Calculated properties

[DFT-PBEsol] CoPd2Ni (1 1 0) surface (Pmmm), film thickness 4.3 Å: magnetic moment = 0.83 μB per atom
[DFT (r2SCAN)] ReRuB4 (P-6m2): density of states within about 0.4 eV of the Fermi level = 0.186 states/eV per atom
[DFT-PBEsol] CsRbS3 (Cmc21): hole mass (harmonic mean over directions) = 2.939 m_e, shear modulus (Hill average) = 7.97 GPa, Young's modulus (Hill average) = 20.38 GPa, Poisson's ratio (Hill average) = 0.278, longitudinal speed of sound in a polycrystal = 2.772 km/s, transverse speed of sound in a polycrystal = 1.537 km/s
[SCAN] ordered Hf0.5Zr0.5S2 (P-3m1), neutral missing sulfur atom (V_{S}) (next to 3 Hf), pure-element reservoirs, 24-atom supercell (remark: doubtful: it includes the strain energy of another functional's geometry): formation energy = 4.30 eV
[HSEsol] rutile titanium dioxide (1 0 0) surface (P4_2/mnm), film thickness 6.9 Å: electron affinity = 5.24 eV; vs experiment: TiO2 (rutile, P42/mnm): electron affinity 4 eV
[DFT (r2SCAN)] W2Mo2S7Te (P3m1), substitutional nitrogen impurity at the sulfur site (N_{S}) (site 5 of 7), 1/21 substitution (remark: doubtful: it includes the strain energy of another functional's geometry): substitution energy = 1.64 eV
[PBE+D3(BJ)] tetradymite-type Sb2SeTe2, substitutional arsenic impurity at the tellurium site (As_{Te}), 1/14 substitution (remark: doubtful): substitution energy = 0.71 eV
[DFT (r2SCAN)] B1 silver bromide (0 0 1) surface, film thickness 11.7 Å: electron affinity = 4.29 eV; vs experiment: AgBr (Fm-3m): electron affinity 3.5 eV
[revPBE] Ge2TeSe, sheet: calculated band gap = 1.01 eV
[DFT-PBE] ordered In0.5Ga0.5N, slab model of the (11-20) surface, ~8 Å thick, indexed on the ordered crystal's axes, outermost In replaced by As: ionization energy = 5.11 eV
[DFT-PBE] La2YScO6 (R3) (remark: doubtful): hole mass (harmonic mean over directions) = 2.109 m_e
[RPBE] InN (F-43m), (110) surface, 10.7 Å film: ionization energy = 5.04 eV
[DFT (r2SCAN)] YLuSi2O7 (C2): mean distance from Si to its 4 nearest neighbours = 1.631 Å
[DFT-PBE] delafossite silver indium oxide (10-10) surface (R-3m), film thickness 4.8 Å: mean distance to the nearest neighbour = 2.066 Å, distance between the film's outermost nuclei = 3.956 Å, shortest distance between two atoms = 1.948 Å
[r2SCAN+rVV10] FeCoO4 (P2/m), 2D slab, 1 monolayer: work function = 7.70 eV
[DFT-PBEsol] ordered CoGe0.5Si0.5 (P2_1), neutral cobalt-on-silicon antisite defect (Co_{Si}) (next to 7 Co, 5 Ge and 1 Si), cell size N_atoms = 32 (remark: doubtful: the moment doesn't fit the electron count, so bands are partly filled on this k-mesh): net spin moment of the cell = 4.524 μB, largest spin moment on one atom = 1.741 μB
[DFT-PBEsol] MgCoGeO4 (Imma), substitutional sodium impurity at the magnesium site (Na_{Mg}), 1/4 substitution: calculated widest gap near the Fermi level = 0.518 eV, calculated gap between filled and empty levels = 0.000 eV
[revPBE] ZrTaCN (R3m), Nb substituting for Ta, under +4.5% of biaxial strain in the (0001) plane, 25% Nb: density of states within about 0.4 eV of the Fermi level = 0.345 states/eV per atom
[r2SCAN+D3(BJ)] Sn3GeS8 (P2/m): mean spacing of the layers = 5.934 Å
[DFT (LDA)] As2FeAlO6 (R3m), neutral arsenic-on-iron antisite defect (As_{Fe}), cell size N_atoms = 40: calculated gap between filled and empty levels = 0.319 eV
[DFT-PBE] Ga2Te2Se (Cc): calculated band gap = 1.00 eV; vs experiment: Ga2Te2Se (defect zincblende with ordered vacancy planes, F-43m): band gap 1.22 eV (optical transmission and reflectance)
[DFT-PBEsol] MoGeSi (1 1 0) surface (I4mm), film thickness 11.5 Å: density of states within about 0.2 eV of the Fermi level = 0.539 states/eV per atom
[r2SCAN+D3(BJ)] Hf3S5Se (Cm): hole mass (harmonic mean over directions) = 0.473 m_e
[DFT-PBE] Li6SbBi (R-3m), substitutional tellurium impurity at the bismuth site (Te_{Bi}), -0.5% (0001) biaxial strain ({111} of the parent cubic lattice), 1 out of 4 replaced (remark: doubtful: the moment doesn't fit the electron count, so bands are partly filled on this k-mesh): calculated widest gap near the Fermi level = 0.469 eV, calculated gap between filled and empty levels = 0.000 eV
[DFT-PBEsol] beta-stannous fluoride (0 0 1) surface, film thickness 16.3 Å: ionization energy = 5.64 eV
[DFT-PBEsol] CdO (Fm-3m): longitudinal speed of sound in a polycrystal = 5.086 km/s, transverse speed of sound in a polycrystal = 2.448 km/s, elastic Debye temperature = 348.2 K; vs experiment: Debye temperature 415 K (cubic)
[DFT-PBE] PtNiAl2 (1 0 0) surface (Pmn2_1), film thickness 4.1 Å: mean distance to the nearest neighbour = 2.489 Å, distance between the film's outermost nuclei = 2.134 Å, shortest distance between two atoms = 2.446 Å
[DFT-PBEsol] ordered PbTe0.25Se0.75 (Pm-3m): lattice constant a = 6.201 Å
[DFT-PBEsol] B4 magnesium oxide, neutral copper at an interstitial site (Cu_{i}), cell size N_atoms = 36: largest shift of a host atom = 0.962 Å
[DFT-PBE] NbAs (niobium arsenide) (I4_1md), (1 0 0) slab, film thickness 5.2 Å: mean distance to the nearest neighbour = 2.581 Å, distance between the film's outermost nuclei = 3.728 Å, shortest distance between two atoms = 2.467 Å
[PBE+D3(BJ)] Hf2TiSe6 (C2/m), 2D slab, 1 monolayer: mean distance to the nearest neighbour = 2.610 Å, height between the outermost atoms = 3.223 Å, lattice constant a = 3.657 Å, lattice constant b = 18.99 Å
[DFT-PBEsol] K (Im-3m), (110) surface, 7.5 Å film: work function = 2.44 eV; vs experiment: work function 2.39 eV (single crystal, (110) face)